DFT results

When barium iron tantalate in P4/mmm is calculated with RPBE, the density of electronic states g(E) within roughly 0.2 eV on either side of the Fermi level is 0.227 states/eV per atom, the spin polarization near EF is -59.74 % and the maximum local spin moment is 3.563 μ_B. We ran LDA on BaSnZrNbO6 in P4mm and found that its density of electronic states g(E) within roughly 0.2 eV on either side of the Fermi level is 0.267 states/eV per atom. We ran PBEsol on W3Re in Immm and found that its density of electronic states g(E) within roughly 0.2 eV on either side of the Fermi level is 0.639 states/eV per atom, its mean carrier speed at the Fermi energy is 6.264 10⁵ m/s, its arithmetic mean of the Voigt and Reuss shear moduli is 162.5 GPa, its isotropic Young's modulus in the Voigt–Reuss–Hill (VRH) scheme is 422.1 GPa, its polycrystalline Poisson's ratio ν (Hill average) is 0.299 and its vL (polycrystal) is 5.351 km/s. When TaGeSi in P3212 (+2% biaxial strain in the (11-20) plane) is calculated with PBE, the density of electronic states g(E) within roughly 0.2 eV on either side of the Fermi level is 0.402 states/eV per atom, the strain-induced change in total energy is 14.97 meV per atom and the ⟨σ∥⟩ (tension positive) is 7.358 GPa. We ran PBEsol on Sn2Pb3Si3 in Cm and found that its density of electronic states g(E) within roughly 0.2 eV on either side of the Fermi level is 0.251 states/eV per atom. When a sheet of ZrSnSe4 (+2.4% uniaxial strain in its plane, at right angles to a shortest lattice vector) is calculated with PBE, the density of electronic states g(E) within roughly 0.2 eV on either side of the Fermi level is 0.188 states/eV per atom. We ran WC on copper monoxide in Fm-3m and found that its density of electronic states g(E) within roughly 0.2 eV on either side of the Fermi level is 0.740 states/eV per atom and its mean carrier speed at the Fermi energy is 4.604 10⁵ m/s. When Nb3MoRu4 in Pmmm (external pressure of 20 GPa) is calculated with r²SCAN, the density of electronic states g(E) within roughly 0.2 eV on either side of the Fermi level is 1.165 states/eV per atom. When CoPt2NiSi2 in R3m (at 12 GPa) is calculated with PBEsol, the density of electronic states g(E) within roughly 0.2 eV on either side of the Fermi level is 0.614 states/eV per atom. We ran BLYP on ordered Zr0.4Ti0.6N in R-3m (external pressure of 6 GPa) and found that its density of electronic states g(E) within roughly 0.2 eV on either side of the Fermi level is 0.390 states/eV per atom. We ran rev-vdW-DF2 on NiAs-type MoN in P63/mmc and found that its density of electronic states g(E) within roughly 0.2 eV on either side of the Fermi level is 0.458 states/eV per atom and its mean carrier speed at the Fermi energy is 7.044 10⁵ m/s. When NaLaRuTaO6 in F-43m is calculated with PBEsol (remark: doubtful), the density of electronic states g(E) within roughly 0.2 eV on either side of the Fermi level is 0.394 states/eV per atom, the spin polarization near EF is -25.29 % and the maximum local spin moment is 0.443 μ_B. We ran PBEsol on PdNiAu2Sn4 in P-3m1 (+2.4% biaxial strain in (0001), no Poisson relaxation) and found that its density of electronic states g(E) within roughly 0.2 eV on either side of the Fermi level is 0.466 states/eV per atom, its strain-induced change in total energy is 14.93 meV per atom and its ⟨σ∥⟩ (tension positive) is 4.842 GPa. We ran PBEsol on FePtPd2 in F-43m (constrained to the FePtNi2 lattice) and found that its density of electronic states g(E) within roughly 0.2 eV on either side of the Fermi level is 0.856 states/eV per atom, its mean carrier speed at the Fermi energy is 3.362 10⁵ m/s, its spin polarization near EF is -11.69 % and its maximum local spin moment is 2.772 μ_B. We ran SCAN on TaRu2N3 in P-3m1 (external pressure of 9 GPa) (remark: doubtful) and found that its density of electronic states g(E) within roughly 0.2 eV on either side of the Fermi level is 0.176 states/eV per atom. We ran rev-vdW-DF2 on MoVTe4 in P-6m2 (biaxial ε∥ = -1.5%, (0001) plane) (remark: doubtful) and found that its density of electronic states g(E) within roughly 0.2 eV on either side of the Fermi level is 0.324 states/eV per atom and its spin polarization near EF is -11.77 %. We ran PBE on GeSi4C in P3m1 and found that its density of electronic states g(E) within roughly 0.2 eV on either side of the Fermi level is 0.049 states/eV per atom. We ran r²SCAN on delta′-niobium(III) nitride (initial structure: P63/mmc) and found that its density of electronic states g(E) within roughly 0.2 eV on either side of the Fermi level is 0.177 states/eV per atom, its mean carrier speed at the Fermi energy is 4.524 10⁵ m/s, its arithmetic mean of the Voigt and Reuss shear moduli is 216.9 GPa, its isotropic Young's modulus in the Voigt–Reuss–Hill (VRH) scheme is 534.8 GPa, its c11 is 626.1 GPa and its c12 is 215.0 GPa. Experimentally, NbN (hexagonal epsilon-NbN, P63/mmc) has a shear modulus of 200.5 GPa (ceramic, 300 K, ultrasonic interferometry). Experimentally, NbN (hexagonal) has a Young's modulus of 480 GPa. We ran revTPSS on Ag3Cu3Sn2 in R3m and found that its density of electronic states g(E) within roughly 0.2 eV on either side of the Fermi level is 0.239 states/eV per atom. When CoAg2Al in P3m1 (external pressure of 5 GPa) is calculated with LDA, the density of electronic states g(E) within roughly 0.2 eV on either side of the Fermi level is 0.627 states/eV per atom and the mean carrier speed at the Fermi energy is 3.950 10⁵ m/s. We ran PBE+D3(BJ) on CdSn3O4 in Pmm2 (external pressure of 6 GPa) (remark: doubtful) and found that its density of electronic states g(E) within roughly 0.2 eV on either side of the Fermi level is 0.116 states/eV per atom. We ran PBE on AuPd3Sn4 in C2/m and found that its density of electronic states g(E) within roughly 0.2 eV on either side of the Fermi level is 0.499 states/eV per atom. We ran LDA on PbOsPAs in P3m1 and found that its density of electronic states g(E) within roughly 0.2 eV on either side of the Fermi level is 0.624 states/eV per atom and its mean carrier speed at the Fermi energy is 4.671 10⁵ m/s. We ran r²SCAN on ordered Zn0.5Cd0.5O in P4/mmm and found that its density of electronic states g(E) within roughly 0.2 eV on either side of the Fermi level is 0.046 states/eV per atom.